Calculated properties

At the PET-OMAD-S (machine-learned potential) level, Cu3PSe4 (Pmn21) (+1% biaxial strain in the (100) plane) shows an energy relative to the unstrained structure of 1.479 meV atom⁻¹ and a half-trace of the in-plane stress tensor (compression negative) of 1.163 GPa.
At the PBE+D3(BJ) level, periclase (magnesia) shows an E$_{f}$ of -2.75 eV/atom. As measured, it has a formation enthalpy of -3.1157 eV/atom (periclase, 298.15 K).
According to CHGNet 0.3.0 (machine-learned potential), spinel ZnNi$_{2}$O$_{4}$ (ε$_{biax}$ = -2% in the (111) plane) has a mean atomic volume of 10.1 Å3/atom.
According to CHGNet 0.3.0 (machine-learned potential), ZrTi3N4 (Cmmm) (+1% uniaxial strain along [100]) has an energy relative to the unstrained structure of 0.504 meV atom⁻¹ and a σ$_{uniaxial}$ (tensile > 0) of 1.544 GPa.
At the GGA-PBE level, HfZr$_{3}$O$_{8}$ (C222, orthorhombic) (ε$_{biax}$ = +1.5% in the (001) plane) shows a mean atomic volume of 14.7 Å3/atom.
At the GGA-PBE level, Li$_{2}$Br$_{3}$ (R$\bar{3}$c, rhombohedral) (4 GPa) shows a mean atomic volume of 21.0 Å3/atom.
At the PBE0@PBE level, Mg$_{2}$ZnO$_{3}$ (I4/mmm, tetragonal) (ε$_{biax}$ = -0.8% in the (001) plane) shows a theoretical energy band gap of 5.07 eV.
According to GGA-PBEsol, In$_{2}$GaAlSb$_{4}$ (P3m1, trigonal) has a lowest zone-center optical phonon frequency (negative if imaginary) of 25.71 cm-1.
At the GGA-PBE level, VNbO$_{4}$ (P2$_{1}$/c, monoclinic) shows a mean atomic volume of 10.2 Å3/atom.
According to GGA-PBEsol, C15 ZrZn2 (Fd-3m) (at 5 GPa) has a mean atomic volume of 15.5 Å3/atom. As measured, ZrZn2 (Fd-3m) at ambient pressure has a volume of 16.86 Å³/atom (diffraction).
At the rev-vdW-DF2 level, PbSiCSn (R3m) shows a ρ of 7.609 g/cm3, an average nearest-neighbor distance ⟨d$_{NN}$⟩ of 2.253 Å, an a of 3.199 Å, a unit cell dimension c of 27.03 Å and a mean first-shell distance at the Pb site of 2.849 Å.
At the MACE-MPA-0+D3(BJ) (machine-learned potential) level, W$_{2}$S$_{3}$Se (P$\bar{3}$m1, trigonal) shows a total energy with respect to the P3m1-ordered phase of 0.344 meV atom⁻¹.